Computed values

MgSc<sub>2</sub>GeO<sub>6</sub> (P-3m1, trigonal) (ε<sub>biax</sub> = -0.8% in the (0001) plane) was studied in HSE06, where its calculated E<sub>gap</sub> equals 1.03 eV.
Within r²SCAN, Sn<sub>2</sub>Te<sub>5</sub> (C2/m, monoclinic) is found to have a calculated E<sub>gap</sub> of 0.53 eV.
Within N12-SX, MgZn<sub>3</sub>O<sub>4</sub> (P-4m2, tetragonal) (ε<sub>biax</sub> = +1% in the (001) plane) is found to have a calculated E<sub>gap</sub> of 3.09 eV. As measured, Mg0.25Zn0.75O (alloy, wurtzite, P63mc) has a band gap of 3.8 eV (film, 300 K, optical absorption).
Sr<sub>4</sub>In<sub>6</sub>O<sub>12</sub>Te (I-43m, cubic) was studied in PBEsol, where its calculated E<sub>gap</sub> equals 1.08 eV.